rev-vdW-DF2 run on La1 Mn1 Si1(100) (P4/nmm), 10.0 Å thick finished: work function Φ = 3.1 eV; vs lab value: La1 Mn1 Si1 (P4/nmm): work function = 3.2 eV
GGA-PBEsol run on CaLaCuTe3 (P21/m) finished: electron effective mass = 0.40 mₑ
MACE-MPA-0 (machine-learned potential) run on Al2 In1 P3 (P3m1), neutral P vacancy (site 4 of 6), 48-atom cell, chemical potentials of the pure elements finished: ΔEf = 1.6 eV
r2SCAN+rVV10 run on Ni2 Pd1 Sn4 (R3̄m), neutral Sn self-interstitial, 28-atom cell, chemical potentials of the pure elements (remark: doubtful) finished: ΔEf = 1.5 eV
r²SCAN run on Al2 La1 Sc2(100) (P4/mbm), 4.3 Å thick finished: average nearest-neighbor distance ⟨dNN⟩ = 2.929 angstrom, slab thickness between the outermost nuclei = 2.674 angstrom, minimum distance between any two atoms = 2.887 angstrom
MACE-MPA-0 (machine-learned potential) run on Li1 Na1 S1 Se3 V2 (C2/m) finished: ΔEf = -0.9 eV per atom
r2SCAN+D3(BJ) run on Hf1 Sb1 Se4 (C2/m), two-dimensional crystal, N = 2 layers finished: D(E) averaged from about 0.2 eV below to about 0.2 eV above EF = 0.321 states/eV per atom
PET-MAD-S 1.6 (machine-learned potential) run on wurtzite BP finished: average volume per atom = 12 A^3/atom; vs lab value: BP (F-43m): volume = 11.68 Å³/atom (diffraction)